Benchmark for Eu2Cu6P5 (I4/mmm)

Volume. Calculations give 15.31 Å³/atom with r²SCAN and 15.85 Å³/atom with PBE+U. Experiment gives 15.72 Å³/atom (293 K, diffraction).

Lattice constant c. Calculations give 24.8 Å with PBE+U. Experiment gives 24.613 Å (293 K, diffraction).

Lattice constant a. Calculations give 4.077 Å with PBE+U. Measurements give 4.074 Å (293 K, diffraction).